Simulation summary

At the r2SCAN+D3(BJ) level, CO2 (#136) (at 6 gigapascals) shows a volume of 11 Å³ per atom. Measurements on CO2 (Pa-3) at ambient pressure find a volume of 14.82 Å³/atom (150 K, diffraction).

According to SevenNet-0 (machine-learned potential), VTlF3 (Pm-3m) has a volume of 16 Å³ per atom.

According to PET-OMAD-S (machine-learned potential), ordered KI0.5Br1.5 (#12) has a volume of 40 Å³ per atom.

At the PBEsol+D3(BJ) level, ordered In0.5Ga0.5N (#115) shows a volume of 13 Å³ per atom.

At the HSE06 level, Sn2Sb2Te5 (Cm) shows a volume of 34 Å³ per atom.

At the HISS level, AuLu3Ni2 (#123) shows a volume of 19 Å³ per atom.

According to r2SCAN, CaCs2Se4Th (#10) has a volume of 35 Å³ per atom.

According to PBEsol, WC-type TeZr (-0.75% [11-20] uniaxial strain) has a volume of 23 Å³ per atom. When unstrained TeZr (P-6m2) is measured, the volume is 23.68 Å³/atom (diffraction).

According to r2SCAN+D3(BJ), AlAs2B (#115) has a volume of 18 Å³ per atom.

According to PBEsol, Ni2Pd (#69) has a volume of 12 Å³ per atom.

According to BEEF-vdW, BeO (P42/mnm) has a volume of 7 Å³ per atom. Experiment gives it a volume of 6.97 Å³/atom (diffraction).

At the PBEsol level, C3SiTiV (#156) (at 6 gigapascals) shows a volume of 11 Å³ per atom.

According to BEEF-vdW, BeSe2TeZn2 (#156) has a volume of 24 Å³ per atom.

At the LDA level, YAlCO (P63mc) shows a volume of 13 Å³ per atom.

At the PBEsol+D3(BJ) level, Bi2NaRbS4 (#5) shows a volume of 26 Å³ per atom.

According to rev-vdW-DF2, H4KNaRb2 (#65) has a volume of 22 Å³ per atom.

According to MACE-MPA-0 (machine-learned potential), LuMn2Si2 (#139) has a volume of 15 Å³ per atom.

At the vdW-DF2 level, GeO (#186) shows a volume of 19 Å³ per atom.

According to LDA, SrPt2Al (R-3m) has a volume of 21 Å³ per atom.

At the HSE06 level, CGe7 (#38) ((001) plane strained biaxially by -0.8%) shows a volume of 20 Å³ per atom.

At the PET-OMAD-S (machine-learned potential) level, Ir2CuPtAl4 (C222) shows a volume of 14 Å³ per atom.

At the r2SCAN level, CaCdPH (P63mc) shows a volume of 19 Å³ per atom.

At the vdW-DF3-opt1 level, AlH5Na2 (#123) shows a volume of 12 Å³ per atom.

According to BLYP, LaRhGe (P4/nmm) has a volume of 23 Å³ per atom.

At the HSE06 level, In3GaN2SbAs (Cm) shows a volume of 21 Å³ per atom.

According to r2SCAN, AcCs2LaS3Te (#6) has a volume of 37 Å³ per atom.

According to HISS, Al2Cu2S3Se (#5) has a volume of 19 Å³ per atom.

According to LDA, AuFORa (#129) has a volume of 17 Å³ per atom.

According to PET-MAD-S 1.6 (machine-learned potential), Au2Cs3P2Rb (#6) ((001) plane strained biaxially by +3%) has a volume of 35 Å³ per atom.

According to r2SCAN, MgZnGeSe3S (P1) has a volume of 24 Å³ per atom.

At the PBEsol level, AlNb2 (#140) shows a volume of 17 Å³ per atom.

According to LDA, GaIrRuV (#216) (at 3 gigapascals) has a volume of 13 Å³ per atom.